Computed values

When Ga3Ca2SrGe3H3 (space group R3, No. 146) is calculated with revPBE+D3(BJ), the theoretical band gap is 0.4 eV.
We ran PBE+D3(BJ) on CdI2 (space group R-3m, No. 166) and found that its theoretical band gap is 2.3 eV. Experimentally, CdI2 (phase not stated) has a band gap of 3.48 eV.
When BiSbSeTe2 (space group C2/m, No. 12) is calculated with r2SCAN (remark: doubtful: the gap is so narrow that the bands may be crossed or inverted), the theoretical band gap is 0.1 eV.
When Sn3SSe5 (space group R3, No. 146) is calculated with RPBE+D3, the theoretical band gap is 0.5 eV. Experimentally, Sn3SSe5 (alloy, P-3m1) has an optical gap of 1.41 eV (300 K, piezoreflectance).
We ran HSE06@PBE on Sb2SeTe2 (space group R3m) and found that its theoretical band gap is 0.2 eV. In experiments on Sb2SeTe2 (alloy, R-3m), the band gap is 0.38 eV (4.2 K, infrared transmission).
When GaInSSe (space group R3m, No. 160) is calculated with PBE+D3, the theoretical band gap is 0.5 eV.
When a (001) slab of rutile TiO2 (space group P4_2/mnm, No. 136) (t_film = 14.6 Å) is calculated with HSE06, the theoretical band gap is 3.8 eV. When bulk TiO2 (rutile, P42/mnm) is measured, the band gap is 3.05 eV (crystalline).
When the (0001) surface of 4H-Ag (space group P63/mmc) (16.7 Å film) is calculated with SCC-DFTB (tight binding), the theoretical band gap is 0.0 eV. In experiments on bulk Ag (phase not stated), the band gap is 0 eV (a metal, no gap).
We ran r²SCAN+D3(BJ) on a sheet of WMoS3Se (space group Cm) (2 layers) and found that its theoretical band gap is 1.2 eV.
We ran HSE06@PBE on a (110) slab of anatase-type ZrO2 (t_film = 4.2 Å) and found that its theoretical band gap is 4.7 eV. As measured, bulk ZrO2 (phase not stated) has a band gap of 5.6 eV (nominal reported gap).
We ran PBE on a (010) slab of InCu2LaO4 (space group C2/m, No. 12) (t_film = 7.3 Å) and found that its theoretical band gap is 1.3 eV.
When a (110) slab of ZnCdMg2O4 (space group P4mm, No. 99) (t_film = 6.6 Å) is calculated with PBEsol, the theoretical band gap is 1.3 eV.
We ran PBEsol+D3 on a two-dimensional structure of GaTlSSe (space group P3m1, No. 156) (4-layer-thick film) and found that its theoretical band gap is 0.0 eV.
When a film with its surfaces parallel to the (100) planes of AlGaO3 (approximately 12 Å thick, indexed in the unit cell of the ordered structure) is calculated with PBEsol, the theoretical band gap is 3.1 eV.
We ran LDA (VWN) on GeBi2Se2Te2 (space group R3m, No. 160) and found that its theoretical band gap is 0.3 eV.
When ordered Mo0.75W0.25Se3 (space group P4, No. 75) is calculated with GFN1-xTB (tight binding), the theoretical band gap is 0.3 eV.